Formula, Space group, measured, Theory, Remark, Highest Γ-point phonon frequency [cm-1]
indium(III) antimonide, -, "highest zone-centre phonon 179.6 cm⁻¹ (zincblende, 300 K, polarized micro-Raman)", DFT-LDA, without LO-TO splitting, 178
monoclinic sodium trititanate, No. 11, -, SCAN, without LO-TO splitting, 918
β-silver(I) molybdate, -, "highest zone-centre phonon 872 cm⁻¹ (powder, 295 K, micro-Raman)", r2SCAN+rVV10, without LO-TO splitting, 867
table salt, -, "NaCl (Fm-3m): highest zone-centre phonon 164 cm⁻¹ (film, far-infrared transmission)", DFT (PBEsol), without LO-TO splitting, 166